We ran LDA on Sb3AsSe3 in R3m, #160 (-1.2% uniaxial strain parallel to [1-100]) and found that its strain-induced change in total energy is 0.395 meV per atom and its σ_uniaxial (tensile > 0) is -0.324 GPa. We ran PBEsol on NdMn2Si2 in I4/mmm, #139 and found that its average DOS within approximately ±0.2 eV of the Fermi level is 1.547 states/eV per atom, its spin polarisation near the Fermi level is 57.15 % and its maximum local spin moment is 2.855 μB. As measured, it has an ordered moment of 2.83 μB (for Nd, 1.6 K, neutron diffraction). We ran LDA on ordered In0.5Ga0.5Sb in P3m1, #156 (biaxially strained by -2% in the (0001) plane) (remark: without LO-TO splitting) and found that its maximum zone-center phonon frequency (no LO-TO splitting) is 217 cm⁻¹. When CaMg4Y in P-6m2, #187 (biaxially strained by -1.6% in the (0001) plane) is calculated with PBEsol, the average DOS within approximately ±0.4 eV of the Fermi level is 0.831 states/eV per atom, the strain-induced change in total energy is 3.533 meV per atom and the direction-averaged in-plane stress σip (positive for tension) is -1.357 GPa.